* LiZrNO [No. 187]: hybrid DFT (HSE06) calculated band gap E_g 2.7 eV
* chalcopyrite MgSiAs₂: hybrid DFT (HSE06) calculated band gap E_g 1.8 eV [experiment: band gap = 1.83 eV]
* orthorhombic perovskite BaTiO₃, applied [100]–[001] shear of +2.25%: DFT (PBEsol) calculated band gap E_g 2.3 eV [experiment: unstrained BaTiO3 (P4mm): band gap = 3.4 eV]
* NiO₂ [No. 186], (0001)-plane biaxial strain: -1.5%: PBEsol+DMFT calculated band gap E_g 1.3 eV
* CaAuB [No. 187], keeping the CaIrB lattice: DFT (PBEsol) calculated band gap E_g 0.0 eV
* ordered Ge₀.₂₅Si₀.₇₅ [No. 166]: hybrid DFT (HSE06) calculated band gap E_g 1.1 eV
* La₂Lu₂PSbBi₂ [No. 10]: hybrid DFT (HSE06) calculated band gap E_g 0.0 eV
* TaNbIn [No. 107]: HSE12s calculated band gap E_g 0.0 eV
* ScIn₂GaN₄ [No. 12]: hybrid DFT (HSE06) calculated band gap E_g 2.0 eV
* PdCoIn₂ [No. 225]: hybrid DFT (HSE06) calculated band gap E_g 0.0 eV
* KTlO₂ [No. 164]: rMGGAC calculated band gap E_g 1.7 eV
* BeZn3S4 [P-4m2]: evGW0@r2SCAN calculated band gap E_g 4.3 eV
* MgCN₂ [No. 166], (112̄0)-plane biaxial strain: -1%: MS2 calculated band gap E_g 4.3 eV
* ordered In₀.₅Ga₀.₅Sb [No. 160]: SCAN calculated band gap E_g 0.0 eV [experiment: In0.5Ga0.5Sb (alloy, F-43m): band gap = 0.34 eV]
* Fe4Al3 [I4/mmm]: PBEsol+SOC calculated band gap E_g 0.0 eV
* Nb6InBi [Pm-3]: hybrid DFT (HSE06) calculated band gap E_g 0.0 eV
* CaRhNi [No. 74]: hybrid DFT (HSE06) calculated band gap E_g 0.0 eV
* In₂Te [No. 166], under 2 GPa: HISS+SOC calculated band gap E_g 0.0 eV
* LiI [P-3m1], +1% uniaxial strain along [1-100], other dimensions held: rev-vdW-DF2 calculated band gap E_g 3.9 eV [experiment: unstrained LiI (NaCl structure, Fm-3m): band gap = 6.1 eV]
* beta-Ga2O3 [C2/m], +2% uniaxial strain along [010], other dimensions held: WC calculated band gap E_g 1.8 eV [experiment: unstrained Ga2O3 (C2/m): band gap = 4.8 eV (approximate)]
* BaSrCrTaO6 [F-43m]: hybrid DFT (HSE06) (remark: not the ground state) calculated band gap E_g 3.8 eV
* Sn4SSeTe2 [R3m], +3.6% biaxial strain in the (11-20) plane: hybrid DFT (HSE06) (remark: doubtful: the cells may differ in a second way, such as a distortion that only some of them made, so their differences needn't come from the stated change) calculated band gap E_g 0.3 eV
* ZnCd₄In₂S₈ [No. 119]: hybrid DFT (HSE06) calculated band gap E_g 2.2 eV
* MgCuO₂ [No. 67], uniaxial strain ε = +1.5% along [010]: PBEsol+DMFT calculated band gap E_g 2.7 eV
* ordered Sn₀.₁₂₅Si₀.₈₇₅ [No. 25], keeping the GeSi₇ lattice: hybrid DFT (HSE06) calculated band gap E_g 0.7 eV
* TiRhCoZn [No. 216], under 20 GPa: hybrid DFT (HSE06) calculated band gap E_g 0.0 eV
* BaSrLaTaO₆ [No. 8]: DD-PBE0 calculated band gap E_g 5.8 eV
* ordered Ge₀.₃₇₅Si₀.₆₂₅ [No. 121]: SCAN+rVV10 calculated band gap E_g 0.7 eV
* LiO [No. 12]: hybrid DFT (HSE06) calculated band gap E_g 4.9 eV [experiment: LiO (P63/mmc): optical gap = 3.0 eV (powder, 295 K, UV/Vis diffuse reflectance)]
* 2H-NbSe₂, (0001) in-plane biaxial strain of +4.5%, no out-of-plane cell relaxation: HISS calculated band gap E_g 0.0 eV [experiment: unstrained NbSe2 (P63/mmc): band gap = 0 eV (a metal, no gap)]
* LaYO₃ [No. 148]: hybrid DFT (HSE06) calculated band gap E_g 5.5 eV
* SrHfNb2O8 [C2/m]: HLE17 calculated band gap E_g 4.3 eV